Simulation summary

formula	symmetry	system	measured	functional	remark	result
Zn2Ni4La	I4/mmm	-	-	r2SCAN+rVV10	-	DOS near EF (about ±0.2 eV) 0.671 states/eV per atom
Sn4AuIr	P4/mmm	-	-	DFT (LDA)	-	DOS near EF (about ±0.2 eV) 0.399 states/eV per atom
PbSiS2Se2	C2	-	-	DFT (LDA)	doubtful: it relaxed to a cell whose proportions differ from the given one's by over 8%; without LO-TO splitting	highest optical phonon frequency at Γ 530 cm⁻¹
AlCo2La	R-3m	-	-	rSCAN	doubtful: it includes the strain energy of another functional's geometry	E_form -0.25 eV/atom
AlGa3AsSb3	P3m1	-3% strain applied along the [11-20] axis	-	PET-OMAD-S (machine-learned potential)	-	E_strain 6.156 meV/atom; σ (uniaxial, tension positive) -2.387 GPa
RhNaCs2I4Br2	C2/m	-	-	DFT (r2SCAN)	-	calculated energy band gap 1.58 eV
Au2AgZn	P4/mmm	-	-	HISS	without LO-TO splitting	highest optical phonon frequency at Γ 169 cm⁻¹
CdGa2Se4	P-42m	-	CdGa2Se4 (defect chalcopyrite, I-4): density 5.32 g/cm³	DFT (r2SCAN)	-	crystal density 5.169 g/cm3; mean nearest-neighbour distance 2.464 Å; unit-cell parameter a 5.508 Å; c-axis lattice parameter 6.011 Å; mean distance between the selenium site and the 3 closest atoms 2.502 Å
In5P2As3	Imm2	-	-	DFT-PBEsol	-	Debye temperature from elastic constants 257.2 K
AuBaO2	P6_3/mmc	-	-	HISS	-	calculated energy band gap 0.00 eV
ilmenite TiFeO3	R-3	-	volume 10.53 Å³/atom (diffraction)	MACE-MPA-0 (machine-learned potential)	-	atomic volume 11.1 A^3/atom
AlAgAu2	P4/mmm	-	-	DFT-PBEsol	doubtful	average Fermi velocity 9.778 10⁵ m/s
GaCu2Ti	P4/mmm	-	-	HSEsol	doubtful: it relaxed to a cell whose proportions differ from the given one's by over 8%	calculated energy band gap 0.00 eV
Mg6GeO8	Fm-3m	-	-	MACE-MPA-0 (machine-learned potential)	-	longitudinal acoustic velocity (polycrystalline average) 8.284 km s⁻¹; polycrystalline transverse sound velocity 5.020 km s⁻¹; Debye temperature from elastic constants 761.7 K
Be4CdS2Se3	Imm2	-1.5% strain applied along the [010] axis	-	hybrid DFT (HSE06)	-	calculated energy band gap 3.01 eV
AlMn	Pm-3m	ε_biax = +0.8% in the (110) plane	-	MACE-MPA-0 (machine-learned potential)	-	E_strain 1.210 meV/atom; mean in-plane stress σ∥ (positive = tensile) 1.814 GPa
ZnCoY2C	P4/mmm	-	-	PET-OMat-S (machine-learned potential)	-	second-order elastic constant C44 45.51 GPa; VRH Poisson's ratio 0.270; longitudinal acoustic velocity (polycrystalline average) 5.505 km s⁻¹; polycrystalline transverse sound velocity 3.093 km s⁻¹; Debye temperature from elastic constants 390.6 K
PbAgSeF	P4/nmm	-	-	HISS	-	calculated energy band gap 2.24 eV
Pb2ZrS5Se	P3m1	-	-	r2SCAN+D3(BJ)	doubtful: the gap is so narrow that the bands may be inverted	mh* (harmonic average over directions) 0.603 m₀
cubic Laves phase Cr2Ti	-	ε_biax = +1.5% in the (001) plane	-	hybrid DFT (HSE06)	without LO-TO splitting	highest optical phonon frequency at Γ 399 cm⁻¹
Zn2MgBeTe4	P-42m	-	-	WC	-	conduction-band effective mass 0.14 m₀
ZnCdCa2Te2Se2	Pmm2	-	-	DFT-PBEsol	-	atomic volume 32.8 A^3/atom
Zr5Si	R32	constrained to the Ti5Si lattice	-	OFR2	-	DOS near EF (about ±0.2 eV) 0.823 states/eV per atom
Mg2SrBaSiGe	Imm2	-	-	hybrid DFT (HSE06)	-	atomic volume 27.4 A^3/atom